Computed values

Within PBEsol, Ga1 In1 P2 (P3m1, trigonal) (-1.5% equibiaxial strain in (0001)) is found to have a m_h* (harmonic average over directions) of 0.239 m0, a strain energy E_s of 5.371 meV atom⁻¹ and a mean in-plane stress (negative in compression) of -2.499 GPa.
baddeleyite-type ScOF (-1% equibiaxial strain in (001)) was studied in r2SCAN, where its V/N equals 11.4 Å^3/atom. In the lab, unstrained ScOF (P21/c) shows a volume of 11.46 Å³/atom (diffraction).
Bi1 Lu2 N1 (P4/nmm, tetragonal) (under 2 GPa) was studied in PBEsol, where its V/N equals 20.7 Å^3/atom.
Co1 Ge1 Ti1 (Pnma, orthorhombic) was studied in AM05, where its density of electronic states g(E) within roughly 0.4 eV on either side of the Fermi level equals 0.770 states/eV per atom.
Within HSE06+D3, C4H5NO3 (P212121, orthorhombic) is found to have a V/N of 9.3 Å^3/atom. In the lab, it shows a volume of 9.60 Å³/atom (295 K, diffraction).
Ca1 Ga1 Ir2 Y1 (Imm2, orthorhombic) was studied in HISS, where its calculated band gap equals 0.00 eV.
Within rVV10, C8H7ClO2Ru (P-1, triclinic) (+2% equibiaxial strain in (001)) (remark: doubtful: the cell isn't fully relaxed) is found to have a conduction-band effective mass of 2.89 m0.
Within PBEsol, Fe1 Ga4 Mn4 Ni4 Ru3 (P-43m, cubic) is found to have a formation energy from the elements of -0.20 eV/atom.
Within PBEsol, AuZn5 (P21/m) is found to have a density of electronic states g(E) within roughly 0.4 eV on either side of the Fermi level of 0.260 states/eV per atom.
Within r2SCAN, Ti5Cu4Al (P4/mmm) is found to have a formation energy from the elements of -0.13 eV/atom.
Within rVV10, H2 Mn1 (I4/mmm, tetragonal) (under 15 GPa) (remark: not the ground state) is found to have a V/N of 5.2 Å^3/atom.
RhSnS (P21/c) was studied in r2SCAN, where its absorption edge at α = 10 μm⁻¹ equals 0.971 eV, its optical reflectivity at a wavelength of 589 nm equals 47.85 %, its n(589 nm) equals 4.486, its 589 nm extinction coefficient equals 2.077, its n(193 nm) equals 1.511 and its 193 nm extinction coefficient equals 1.969.
Within MACE-MPA-0 (machine-learned potential), Cd2SiTe4 (I-42m) is found to have a Voigt–Reuss–Hill shear modulus of 9.99 GPa, a Hill-averaged Young's modulus of 25.63 GPa, a single-crystal elastic constant C11 of 30.13 GPa, a single-crystal elastic constant C12 of 10.03 GPa, a single-crystal elastic constant C13 of 17.56 GPa and a single-crystal elastic constant C33 of 27.32 GPa.
Cr3 Fe2 Se8 (R3m, rhombohedral) was studied in PBEsol, where its calculated band gap equals 0.00 eV.
Within SevenNet-0 (machine-learned potential), Mn15Co (Cmmm) (remark: doubtful) is found to have a bulk modulus K of 254 GPa.
Ca1 Cd2 Cs2 Te4 (C2/m, monoclinic) was studied in PET-OMat-S (machine-learned potential), where its bulk modulus K equals 17 GPa.
Within PBEsol, Cr1 F5 Ni1 (C2/c, monoclinic) is found to have a largest single-site spin moment (m_max) of 2.790 μ_B.
Al1 Ga6 Li1 (P4/mmm, tetragonal) (under 10 GPa) was studied in LDA, where its V/N equals 14.5 Å^3/atom.
blue gold (AuIn2) was studied in r2SCAN+SOC, where its V/N equals 23.4 Å^3/atom. Experimentally, it has a volume of 22.91 Å³/atom (diffraction).
Within MACE-MPA-0 (machine-learned potential), Ga1 Mn2 S8 Ti3 (R-3m, rhombohedral) (in the unit cell of Mn2Cr3GaS8) is found to have a bulk modulus K of 88 GPa.
Within LDA, C4 N1 V4 W1 (R-3m, rhombohedral) is found to have a V/N of 8.9 Å^3/atom.
Within MACE-MPA-0 (machine-learned potential), PbMg2S3 (P3m1) is found to have a single-crystal elastic constant C11 of 55.52 GPa, a single-crystal elastic constant C12 of 39.26 GPa, a single-crystal elastic constant C13 of 28.84 GPa, a single-crystal elastic constant C33 of 84.47 GPa and a single-crystal elastic constant C44 of -7.62 GPa.
As4 Ca1 Li2 Zr1 (P4mm, tetragonal) (+1.5% equibiaxial strain in (110)) was studied in LDA, where its density of electronic states g(E) within roughly 0.2 eV on either side of the Fermi level equals 0.337 states/eV per atom.
Within PBEsol, Ir6 Nb1 Ta1 (P-6m2, hexagonal) is found to have a V/N of 14.6 Å^3/atom.